First-principles data

PW91 gives ordered AlP<sub>0.5</sub>As<sub>0.5</sub>(11-20) (R3m) (9.9 Å thick) an ionization energy of 5.53 eV.
Experiment gives SnS2 (P-3m1) an ionisation energy of 6.44 eV (single crystal, 300 K, slight surface contamination, possible band bending, XPS). SCAN predicts that a 2D sheet of 4H-SnS<sub>2</sub> (2-layer) has an ionization energy of 7.05 eV.
DFT (LDA) gives a 2D sheet of ordered W<sub>0.5</sub>Mo<sub>0.5</sub>Se<sub>1.5</sub>Te<sub>0.5</sub> (P2/m) (1-layer-thick film) (remark: doubtful) an ionization energy of 5.04 eV.
DFT (LDA) gives a 2D sheet of Sb<sub>2</sub>Ge<sub>3</sub>O<sub>9</sub> (P6<sub>3</sub>/m) (1-layer-thick film) an ionization energy of 6.50 eV.
Experimentally, AlN (P63mc) has an ionisation energy of 9.5 eV (air-exposed epitaxial film, unchanged after sputter and anneal, synchrotron ARUPS). DFT (PBE) predicts that AlN(110) (F-43m) (12.4 Å thick) has an ionization energy of 5.64 eV.
DFT (r2SCAN) predicts that Si<sub>2</sub>CGe(100) (Pmn2<sub>1</sub>) (6.7 Å thick) has an ionization energy of 5.19 eV.
In the lab, MgO (Fm-3m) shows an ionisation energy of 9.1 eV (UPS). PBE+D3 predicts that MgO(110) (Fm-3m) (7.5 Å thick) has an ionization energy of 4.63 eV.
As measured, the (110) surface of InP (F-43m) has an ionisation energy of 5.69 eV (zincblende, (110) face, 300 K, photoemission). DFT (LDA) predicts that the (110) surface of zinc-blende InP (F-43m) (8.4 Å film) has an ionization energy of 5.41 eV.
r²SCAN+rVV10 predicts that SnGeSb<sub>2</sub>Te<sub>5</sub>(010) (Cm) (12.2 Å thick) has an ionization energy of 4.58 eV.
Experiment gives the (110) surface of GaP (F-43m) an ionisation energy of 6.01 eV ((110) face). DFT (LDA) gives zinc blende GaP(110) (9.7 Å thick) an ionization energy of 5.51 eV.
HSEsol predicts that a sheet of HfPtSSe3 (Pm) (1 layer) (remark: doubtful) has an ionization energy of 5.85 eV.
DFT (LDA) predicts that alpha-CsReO<sub>4</sub>(001) (I4<sub>1</sub>/amd) (11.0 Å thick) has an ionization energy of 7.68 eV.
DFT (PBEsol) predicts that the (110) surface of BPC2 (P2221) (11.4 Å film) has an ionization energy of 5.05 eV.
DFT (PBEsol) predicts that a sheet of WSSe (P3m1) (3 layers) (remark: doubtful) has an ionization energy of 4.50 eV.
As measured, Li3Bi (Fm-3m) has an ionisation energy of 3.6 eV (photoemissive threshold). r²SCAN+D3(BJ) predicts that Li<sub>3</sub>Bi(0001) (P6<sub>3</sub>/mmc) (12.8 Å thick) has an ionization energy of 3.13 eV.
PBE+D3 gives a sheet of Sb2SSeTe (P21/m) (2 layers) an ionization energy of 4.74 eV.